α-MoCl3 (C2/m): calculated and measured properties

Volume
- calculated, r²SCAN+D4: 23.15 Å³/atom
- calculated, DFT (r2SCAN): 24.91 Å³/atom
- calculated, r²SCAN+U+rVV10: 24.37 Å³/atom
- calculated, HSE06+D3: 22.92 Å³/atom
- calculated, rVV10: 22.72 Å³/atom
- calculated, BEEF-vdW: 24.42 Å³/atom
- calculated, r²SCAN+rVV10: 22.72 Å³/atom
- calculated, rev-vdW-DF2: 22.09 Å³/atom
- expt.: 22.22 Å³/atom (diffraction)

Formation energy
- calculated, DFT (r2SCAN): -1.212 eV/atom
- calculated, r²SCAN+U+rVV10: -1.308 eV/atom
- calculated, r²SCAN+D4: -1.253 eV/atom
- calculated, r²SCAN+rVV10: -1.265 eV/atom
- calculated, HSE06+D3: -1.142 eV/atom
- expt.: -403.3 kJ/mol, or -1.045 eV/atom (formation enthalpy, α, 298.15 K)

Density
- calculated, DFT (r2SCAN): 3.37 g/cm³
- calculated, rVV10: 3.695 g/cm³
- calculated, rev-vdW-DF2: 3.801 g/cm³
- calculated, HSE06+D3: 3.66 g/cm³
- calculated, r²SCAN+rVV10: 3.7 g/cm³
- calculated, r²SCAN+D4: 3.63 g/cm³
- calculated, r²SCAN+U+rVV10: 3.45 g/cm³
- expt.: 3.74 g/cm³ (α)